Computed values

- dolomite CaMgC2O6: PBE+D3 atomic volume 11.1 Å³ per atom [observed: volume 10.69 Å³/atom (diffraction)]
- tetragonal ZrO2, at 5 GPa: DFT (LDA) atomic volume 10.6 Å³ per atom [observed: ZrO2 (P42/nmc) at ambient pressure: volume 11.13 Å³/atom (diffraction)]
- rock-salt LiI: MACE-MPA-0 (machine-learned potential) atomic volume 27.7 Å³ per atom [observed: volume 27.00 Å³/atom (diffraction)]
- BN [Fmm2], +3% biaxial strain in the (010) plane: GFN1-xTB (tight binding) atomic volume 9.8 Å³ per atom [observed: unstrained BN (F-43m): volume 5.91 Å³/atom (diffraction)]